Simulation summary

| Formula | Symmetry | System | Functional | Result | measured |
|---|---|---|---|---|---|
| CoPt2Fe | Pmmm | - | r2SCAN meta-GGA | magnetic moment per atom 1.5 μ_B/atom | - |
| Al5NiTaTi | P2 | - | HSE06 hybrid DFT | theoretical energy band gap 0.0 eV | - |
| CuV2O6 | P-1 | -1% uniaxial strain along [001] | r2SCAN meta-GGA | max. atomic spin moment m_s 0.661 Bohr magnetons; E_strained − E_unstrained 0.263 meV/atom; tension-positive uniaxial stress -0.711 GPa | CuV2O6 (P-1): ordered moment 0.72 μB (for Cu, assuming one of two possible magnetic structures, extrapolated to 0 K, by neutron diffraction, on a powder) |
| C7H3F2N | P21/m | - | G0W0+BSE | binding energy of the first direct exciton 1.704 eV; energy of the first bright exciton 4.320 eV; BSE refractive index at 589 nm 1.696 | - |
| VS | Pnma | -1.6% uniaxial strain along [100] | PBEsol+DMFT | largest local d moment surviving at long times in the paramagnet 0.443 Bohr magnetons; instantaneous d-shell moment (maximum over sites) 1.902 Bohr magnetons; mass enhancement m*/m 1.524 | - |
| ZrTa3O6 | R-3 | - | MACE-MPA-0 (machine-learned potential) | cell volume per atom 14 Å3/atom | - |
| GaRu8 | I4/mmm | keeping the Cu8Ga lattice | r2SCAN meta-GGA | bulk modulus B_0 572 GPa | - |
| C5N4 | R3c | +3% biaxial strain in the (11-20) plane | rev-vdW-DF2 | E_onset (α = 10 μm⁻¹) 5.981 eV; optical reflectivity at a wavelength of 589 nm 7.898 %; RI at 589 nm 1.782; extinction coefficient at 589 nm 0.000; RI at 193 nm 3.180; extinction coefficient at 193 nm 0.702 | - |